PBEsol gives TaWMo$_2$ (space group Cmm2, #35) a ν$_H$ of 0.307, a polycrystalline longitudinal sound velocity of 5.467 km s⁻¹, an aggregate shear-wave velocity V$_S$ of 2.886 km s⁻¹ and a θ$_D$ from the mean sound velocity of 381.9 K.

PBEsol predicts that D022 TaAl3 (space group I4/mmm) has a cell volume per atom of 16 Å3/atom. When it is measured, the volume is 15.75 Å³/atom (293 K, diffraction).

r²SCAN predicts that WVC$_2$ (space group P-6m2, #187) has an average DOS within approximately ±0.2 eV of the Fermi level of 0.490 states/eV per atom, an average electron speed at the Fermi level of 4.910 10⁵ m/s, a Drude ħω_p (rms average over x, y and z) of 5.647 eV, a ħω_p,ab of 4.332 eV, a Drude plasma energy ħω_p along the c axis of 7.624 eV and a ⟨ρλ⟩ (orientational average) of 8.364 10⁻¹⁶ Ω m².

LDA gives Na4IF3 (space group Pm-3m) an aggregate shear-wave velocity V$_S$ of 2.378 km s⁻¹ and a θ$_D$ from the mean sound velocity of 298.2 K.